Calculated properties

* Sc2SSe2 in Immm, under biaxial strain of +1.5% in the (001) plane: r2SCAN volume 23.8 Å³ per atom
* RaCaPd2O6 in P3m1: PBEsol (remark: doubtful: the cell is unstable against strain in DFT) elastic constant C11 99.09 GPa, elastic constant C12 27.95 GPa, elastic constant C13 20.49 GPa, elastic constant C33 206.4 GPa, elastic constant C44 -29.32 GPa
* BaSnO3 in Cmcm: PET-OMAD-S (machine-learned potential) volume 14.5 Å³ per atom [experiment: BaSnO3 (Pm-3m): volume = 13.87 Å³/atom (diffraction)]
* wurtzite ZnTe in P63mc, +1.8% shear strain between [1-100] and [11-20]: vdW-DF3-opt1 energy relative to the unstrained cell 0.647 meV/atom, shear stress 0.408 GPa
* AuAgCl6 in P312, shear strain of +1.12% between the [0001] and [1-100] directions: MACE-MPA-0 (machine-learned potential) lowest optical phonon at the zone centre (negative if imaginary) 57.58 cm⁻¹
* RbHgBiF6 in P312: LDA (remark: doubtful: it includes the strain energy of another functional's geometry) formation energy -2.29 eV per atom
* ZnS in P3m1, +2.4% (0001) biaxial strain, out-of-plane dimension fixed: r2SCAN mean distance to the nearest neighbour 2.359 Å, shortest distance from S to its first shell of neighbours 2.357 Å, longest distance from S to its first shell of neighbours 2.377 Å
* MgTiCu2 in Fm-3m: PET-OMAD-S (machine-learned potential) shear modulus (Hill average) 53.08 GPa, Young's modulus (Hill average) 136.8 GPa, elastic constant C11 144.0 GPa, elastic constant C12 89.39 GPa, elastic constant C44 82.64 GPa, Poisson's ratio (Hill average) 0.288
* Cs2TeS2 in Cmc21: r2SCAN formation energy -1.03 eV per atom
* KNaC2N2 in C2/c: PBEsol bulk modulus 18 GPa
* Hg3Mg3S5Te in P3m1: r²SCAN0 computed band gap 0.96 eV
* YInO3 in P63/mmc, on the lattice of LaInO3: PBEsol lowest optical phonon at the zone centre (negative if imaginary) -99.29 cm⁻¹